According to r²SCAN0, In4SnSe4 in Pa-3 has a computed electronic band gap of 2.58 eV. In experiments on In4SnSe4 (Pa-3), the band gap is 1.6 eV (powder, diffuse reflectance UV-visible spectroscopy).

According to hybrid DFT (HSE06), Cu2SiS3 in Cmc21 has a computed electronic band gap of 2.38 eV. Experimentally, Cu2SiS3 (Cc) has a band gap of 2.56 eV (powder).

According to hybrid DFT (HSE06), Sm2Si2O7 in P21/c (remark: 4f levels left out) has a computed electronic band gap of 6.50 eV.

At the DFT (r2SCAN) level, Ga2CdSe3 in C2/m shows a computed electronic band gap of 1.48 eV.

According to G0W0 with spin-orbit coupling, AlZnAsSe in Pmn21 has a computed electronic band gap of 2.81 eV.

According to hybrid DFT (HSE06), Ba3Ta6Si4O26 in P-62m has a computed electronic band gap of 4.64 eV.

According to r²SCAN+U, Cu2NiO3 in Pmmn has a computed electronic band gap of 1.23 eV.

At the r²SCAN+U level, Fe5SiO8 in P21/c shows a computed electronic band gap of 1.25 eV.